DD-r²SCANH run on Mg₂AgInS₄ (Cm, No. 8) finished: calculated largest gap near EF = 2.335 eV, calculated electronic gap between occupied and empty levels = 2.335 eV
DFT (r2SCAN) run on Na2YInI6 (R3) finished: calculated largest gap near EF = 2.818 eV, calculated electronic gap between occupied and empty levels = 2.818 eV
DD-r²SCANH run on cubic barium metastannate (Pm3̄m, No. 221), Li-for-Sn substitution, substitution level 1/8 finished: calculated largest gap near EF = 3.310 eV, calculated electronic gap between occupied and empty levels = 0.580 eV, total magnetic moment per cell = 3 Bohr magnetons, largest single-site spin moment (m_max) = 0.359 Bohr magnetons [measured: undoped BaSnO3 (perovskite, Pm-3m): band gap = 3.1 eV]
hybrid DFT (HSE06) run on orthorhombic calcium hafnium oxide, S-for-O substitution (next to 2 Ca and 2 Hf), substitution level 1/24 finished: calculated largest gap near EF = 5.322 eV, calculated electronic gap between occupied and empty levels = 5.322 eV
DFT (PBEsol) run on SnPSe₃ (Pc, No. 7) finished: calculated largest gap near EF = 1.085 eV, calculated electronic gap between occupied and empty levels = 1.085 eV [measured: band gap = 2.0 eV (77 K)]
rev-vdW-DF2 run on Hg3STe2 (C2), I substituting for Te, 1 in 8 finished: calculated largest gap near EF = 0.239 eV, calculated electronic gap between occupied and empty levels = 0.000 eV
hybrid DFT (HSE06) run on B4 magnesium selenide, C-for-Se substitution, substitution level 1/24 (remark: doubtful) finished: calculated largest gap near EF = 1.653 eV [measured: undoped MgSe (zinc blende, F-43m): band gap = 4.05 eV (300 K)]
DFT (r2SCAN) run on Cs₂TlSb (P2₁/m, No. 11) finished: calculated largest gap near EF = 0.606 eV, calculated electronic gap between occupied and empty levels = 0.606 eV
hybrid DFT (HSE06) run on Ca4MgSe5 (R-3m) finished: calculated largest gap near EF = 3.030 eV, calculated electronic gap between occupied and empty levels = 3.030 eV
hybrid DFT (HSE06) run on ordered In₀.₃₇₅Al₀.₆₂₅P₀.₁₂₅As₀.₈₇₅ (R3m, No. 160), neutral vacancy on the Al sublattice (site 5 of 5), 48 atoms per supercell (remark: doubtful: the moment doesn't fit the electron count, so bands are partly filled on this k-mesh) finished: calculated largest gap near EF = 0.720 eV, calculated electronic gap between occupied and empty levels = 0.000 eV, total magnetic moment per cell = 2 Bohr magnetons, largest single-site spin moment (m_max) = 0.334 Bohr magnetons
DFT (r2SCAN) run on Ga2Ti2O7 (P21/c), Zn substituting for Ga, 1 in 8 finished: calculated largest gap near EF = 2.809 eV, calculated electronic gap between occupied and empty levels = 0.436 eV
hybrid DFT (HSE06) run on Ca2ZrO4 (Pbam), P substituting for O (5-fold site), 1 in 16 finished: calculated largest gap near EF = 1.771 eV, calculated electronic gap between occupied and empty levels = 1.469 eV, total magnetic moment per cell = 1 Bohr magnetons, largest single-site spin moment (m_max) = 0.518 Bohr magnetons
WC run on InBiSe2 (R3m) finished: calculated largest gap near EF = 0.675 eV, calculated electronic gap between occupied and empty levels = 0.675 eV
hybrid DFT (HSE06) run on Pb7S2Se2Te3 (C2/m), neutral Pb-on-S antisite, 42-atom cell finished: calculated largest gap near EF = 0.223 eV, calculated electronic gap between occupied and empty levels = 0.223 eV
hybrid DFT (HSE06) run on Pb4SnSe5 (R-3m), S substituting for Se (site 2 of 3), 5% S finished: calculated largest gap near EF = 0.500 eV, calculated electronic gap between occupied and empty levels = 0.500 eV
M06-2X run on ordered Mg₀.₇₅Cd₀.₂₅S (P4̄3m, No. 215), Hg-for-Cd substitution, substitution level 1/8 finished: calculated largest gap near EF = 5.849 eV, calculated electronic gap between occupied and empty levels = 5.849 eV
RS-DDH run on ordered Hf₀.₈Zr₀.₂S₁.₂Se₀.₈ (P3m1, No. 156) finished: calculated largest gap near EF = 1.364 eV, calculated electronic gap between occupied and empty levels = 1.364 eV
GAM run on CdGa₄O₇ (C2/c, No. 15), Ni-for-Ga substitution (site 2 of 2), substitution level 1/8 finished: calculated largest gap near EF = 0.592 eV, calculated electronic gap between occupied and empty levels = 0.592 eV
LC-ωPBE run on Ca₆Ge₂O (P2₁/c, No. 14) finished: calculated largest gap near EF = 4.992 eV, calculated electronic gap between occupied and empty levels = 4.992 eV
HSE06+D3(BJ) run on tetradymite-type Sb₂SeTe₂, Bi-for-Se substitution, substitution level 1/7 finished: calculated largest gap near EF = 0.308 eV, calculated electronic gap between occupied and empty levels = 0.000 eV [measured: undoped Sb2SeTe2 (R-3m): band gap = 0.34 eV (296 K, optical transmission)]
DD-PBE0 run on ordered Ga₀.₅Al₀.₅Sb (I4̄2d, No. 122) finished: calculated largest gap near EF = 1.138 eV, calculated electronic gap between occupied and empty levels = 1.138 eV
DD-r²SCANH run on Pb4SSe2Te (P2/m), neutral Se-on-S antisite, 32-atom cell finished: calculated largest gap near EF = 0.641 eV, calculated electronic gap between occupied and empty levels = 0.641 eV
hybrid DFT (HSE06) run on In₆P₂As₃Sb (P4̄m2, No. 115), Se-for-Sb substitution, substitution level 1/4 finished: calculated largest gap near EF = 0.304 eV, calculated electronic gap between occupied and empty levels = 0.000 eV
vdW-DF-cx run on Mn₂Cr₃FeO₈ (R3̄m, No. 166) (remark: doubtful) finished: calculated largest gap near EF = 0.600 eV
DFT (PBEsol) run on pyrochlore calcium pyrotantalate, Pt-for-Ta substitution, substitution level 1/8 finished: calculated largest gap near EF = 1.889 eV, calculated electronic gap between occupied and empty levels = 0.000 eV
hybrid DFT (HSE06) run on Lu₂Sn₂O₇ (lutetium stannate) (Fd3̄m, No. 227) finished: calculated largest gap near EF = 4.419 eV, calculated electronic gap between occupied and empty levels = 4.419 eV
DD-r²SCANH run on MgZn₆O₇ (Imm2, No. 44), neutral vacancy on the O sublattice (site 1 of 4), 28 atoms per supercell finished: calculated largest gap near EF = 2.854 eV, calculated electronic gap between occupied and empty levels = 2.854 eV
DFT-LDA run on Cs₃ReO₅ (Cmcm, No. 63), S-for-O substitution (site 3 of 3), substitution level 1/20 finished: calculated largest gap near EF = 1.939 eV, calculated electronic gap between occupied and empty levels = 1.939 eV
M08-HX run on BeZnTe2 (I-42d), Ga substituting for Zn, 1 in 8 finished: calculated largest gap near EF = 1.777 eV, calculated electronic gap between occupied and empty levels = 0.000 eV
SCAN0 run on CdHg4SSe4 (Imm2), neutral S interstitial, 30-atom cell finished: calculated largest gap near EF = 1.153 eV, calculated electronic gap between occupied and empty levels = 1.153 eV
hybrid DFT (HSE06) run on La₂Se₂HF (P6̄m2, No. 187), Cd-for-La substitution (next to 3 H), substitution level 1/8 finished: calculated largest gap near EF = 2.337 eV, calculated electronic gap between occupied and empty levels = 0.000 eV
B3PW91 run on orthorhombic YVO₃ finished: calculated largest gap near EF = 2.392 eV, calculated electronic gap between occupied and empty levels = 2.392 eV, largest single-site spin moment (m_max) = 1.842 Bohr magnetons [measured: band gap = 1.5 eV (orthorhombic perovskite, G-type spin and C-type orbital order, single crystal, 10 K, reflectivity with Kramers-Kronig analysis), ordered moment = 1.72 μB (low-temperature perovskite phase (below 75 K), single crystal, for V, neutron diffraction magnetic refinement)]